Calculated properties

## S5 Se1 W2 Zr1 (space group Cm, monoclinic)
rev-vdW-DF2 results
volume: 20.1 Å³ per atom

## La2ZnSi (space group Fm-3m)
BLYP results
volume: 27.7 Å³ per atom

## InGa2AlSb2As2 (space group Cm), -2% uniaxial strain along [001]
SevenNet-0 (machine-learned potential) results
volume: 28.0 Å³ per atom

## Ni1 Sc2 Zn1 (space group P4/mmm, tetragonal)
MACE-MPA-0 (machine-learned potential) results
volume: 17.3 Å³ per atom

## ordered Mg0.2Hg0.8O (space group I-4, tetragonal)
DFT-PBEsol results
volume: 16.2 Å³ per atom

## Ag3 Si1 (space group Pmm2, orthorhombic)
HISS results
volume: 16.9 Å³ per atom

## O4 W1 Zr1 (space group Pc, monoclinic)
PET-MAD-S 1.6 (machine-learned potential) results
volume: 11.1 Å³ per atom

## WIr (space group P4/nmm)
DFT-HSE06 results
volume: 14.9 Å³ per atom
lab value: WIr (Pmma): volume 14.78 Å³/atom (diffraction)

## LiBaScAs2 (space group I-4m2)
r2SCAN0 results
volume: 25.2 Å³ per atom

## N2 Si1 (space group Pa-3, cubic)
PET-OMAD-S (machine-learned potential) results
volume: 7.3 Å³ per atom

## ordered Ca2Zn0.5Cd0.5As2 (space group Cm, monoclinic)
DFT-PBEsol results
volume: 23.8 Å³ per atom

## Cd3SnTe4 (space group I-42m)
DFT-PBEsol results
volume: 36.8 Å³ per atom